Calculated properties

formula, symmetry, case, functional, remark, result, measured
Sn₂Pd₃Ag₃, "Pmm2, no. 25", in the Ag₃Cu₃Sn₂ lattice, LDA (VWN), -, mean density of states in a window of roughly ±0.2 eV centred on EF 0.395 states/eV per atom, -
CuNiCo, "Imm2, no. 44", -, PBEsol, -, unit-cell parameter a 2.459 Å; b-axis lattice constant 3.520 Å; length of lattice vector c 7.412 Å; calculated density 9.378 g/cm^3; ⟨dNN⟩ 2.450 Å; minimum first-shell coordination distance d_min of Cu 2.449 Å, -
rocksalt CdS, "Fm3̄m, no. 225", -, PBE, -, volume per atom 20.8 Å3/atom, CdS (F-43m): volume = 24.81 Å³/atom (diffraction)
TiTaNbC3, I4mm, +1.6% biaxial strain in the (001) plane, PBEsol, -, mean density of states in a window of roughly ±0.2 eV centred on EF 0.326 states/eV per atom; energy difference ΔE with respect to the unstrained lattice 12.57 meV atom⁻¹; average in-plane stress (tensile positive) 11.32 GPa, -
LiBeP, P4/nmm, +1.5% biaxial strain in the (001) plane, PET-OMAD-S (machine-learned potential), -, volume per atom 13.1 Å3/atom, unstrained LiBeP (P4/nmm): volume = 13.15 Å³/atom (diffraction)
Ge₂STe, "Cm, no. 8", under uniaxial strain of +1.2% in the [100] direction, PBEsol, -, effective mass of electrons 0.15 mₑ, -
tetragonal BaTiO3, P4mm, +2% uniaxial strain along [100], PBEsol, without LO-TO splitting, highest optical phonon frequency at Γ 510 cm-1, "unstrained BaTiO3 (tetragonal perovskite, P4mm): highest zone-centre phonon = 520 cm⁻¹ (powder, 300 K, Raman spectroscopy)"
Al₃Ga₂YN₆, "P3m1, no. 156", -, PBE+SOC, -, hole conductivity effective mass (directional harmonic mean) 0.867 mₑ, -
AuP₂SbSe₆, "C2, no. 5", -, PBEsol+D3, -, calculated minimum vertical band gap 1.109 eV, -
Mn₂CoFe₂, "I4mm, no. 107", -, PBEsol, -, mean density of states in a window of roughly ±0.2 eV centred on EF 1.024 states/eV per atom; spin polarization near the Fermi level 45.45 %; highest spin magnetic moment among all atomic sites 2.429 μ_B, -
cubic TiCaO₃, -, -1% (001) biaxial strain, PBE, -, calculated density 3.920 g/cm^3; ⟨dNN⟩ 2.086 Å; minimum first-shell coordination distance d_min of O 1.920 Å; distance from O to its farthest first-shell neighbor 1.951 Å; strain perpendicular to the (001) plane 0.599 %, "unstrained TiCaO3 (orthorhombic, Pnma): density = 4.1 g/cm³"
alpha-PbO2-type SnO₂, -, +1% (010) biaxial strain, LDA, -, calculated Eg 0.89 eV, "SnO2 (Pbcn): band gap = 3.74 eV (film, optical transmission)"
InBN2, P3m1, -, LDA, without LO-TO splitting, highest optical phonon frequency at Γ 1160 cm-1, -
CrLiNaO₄, "Cmcm, no. 63", "[001], [100] shear strain component = +2.25%", PBEsol, -, hole conductivity effective mass (directional harmonic mean) 2.893 mₑ; energy difference ΔE with respect to the unstrained lattice 0.553 meV atom⁻¹; τ_shear 0.621 GPa, -
Mg₄TeSe₃, "R3m, no. 160", -1% (0001) biaxial strain, PBE, -, effective mass of electrons 0.19 mₑ, -
Ba2TiSnO6, P4/mmm, -, WC, -, calculated Eg 1.88 eV, -
κ-Fe3AlC, Pm-3m, -, r²SCAN, doubtful, volume per atom 10.9 Å3/atom, -
Cs₃RbBrICl₂, "P4/mmm, no. 123", -, PBEsol, doubtful, hole conductivity effective mass (directional harmonic mean) 1.035 mₑ, -
WSSe, -, free-standing 2D crystal, r²SCAN, -, E_vac − E_VBM 5.53 eV, -
KLaTi2O6, I-42m, +3% biaxial strain in the (001) plane, HSE06, -, calculated Eg 3.26 eV, -
Al4TeSe2S, P3m1, +0.8% uniaxial strain along [1-100], LDA, -, hole conductivity effective mass (directional harmonic mean) 0.307 mₑ, -
MgHg3S4, Pm, -, r²SCANh, -, calculated minimum vertical band gap 1.174 eV, -
FeNi, "R3̄m, no. 166", -, LDA, doubtful, net magnetization 1.44 μ_B/atom, "Fe0.5Ni0.5 (alloy, Fm-3m): saturation moment per atom = 1.65 μB (magnetisation)"
PdCo₃Si₄, "R3, no. 146", -, PET-OMat-S (machine-learned potential), -, formation energy from the elements -0.50 eV atom⁻¹, -
MoTa₅N₆, "P6̄m2, no. 187", +1.2% (0001) biaxial strain, PET-MAD-S 1.6 (machine-learned potential), -, volume per atom 10.9 Å3/atom, -
FeAg3, Pm-3m, on the lattice of AlAg3, PBE, without LO-TO splitting, highest optical phonon frequency at Γ 164 cm-1, -
PtO₂, -, "free-standing 2D crystal, ε_biax = -0.8% in plane", HSE06@PBE, -, calculated minimum vertical band gap 3.828 eV, -
ZrN, "P6₃/mmc, no. 194", under uniaxial strain of -0.5% in the [0001] direction, r²SCAN, -, min. optical phonon freq. at Γ (imag. as negative) 130.4 cm-1, -
CrYO₃, "Pnma, no. 62", spin-unpolarized, PBE, -, unit-cell parameter a 5.607 Å; b-axis lattice constant 7.442 Å; length of lattice vector c 5.165 Å; calculated density 5.821 g/cm^3; ⟨dNN⟩ 2.021 Å, "CrYO3 (Pnma): a = 5.522, b = 7.534, c = 5.242 Å (290 K, joint Rietveld refinement of X-ray and neutron powder diffraction, on the paper's own axes), density = 5780 kg/m³, or 5.78 g/cm³"
Cu₅Ni₄Co, "P6̄m2, no. 187", -, PBEsol, doubtful, formation energy from the elements 0.07 eV atom⁻¹, -
3C-AlN, -, +0.8% (110) biaxial strain, PBE, -, min. optical phonon freq. at Γ (imag. as negative) 619.6 cm-1; mean electronic dielectric constant ε∞ 4.644; directionally averaged long-wavelength refractive index 2.155, "unstrained AlN (P63mc): refractive index = 2.15 (infrared); unstrained AlN (zinc blende, F-43m): electronic permittivity = 4.2"
PdRb₂C₂, "P3̄m1, no. 164", -, PBEsol+SOC, -, effective mass of electrons 0.42 mₑ, -